Calculations on Na2Te (Fm-3m) (+0.8% uniaxial strain along [110]) with PET-OMat-S (machine-learned potential) yield an average volume per atom of 33.0 Å3/atom. In the lab, unstrained Na2Te (Fm-3m) shows a volume of 32.42 Å³/atom (diffraction).
With optB88-vdW, we obtain for Be (P63/mmc) an average volume per atom of 7.9 Å3/atom. Experimentally, it has a volume of 8.11 Å³/atom (diffraction).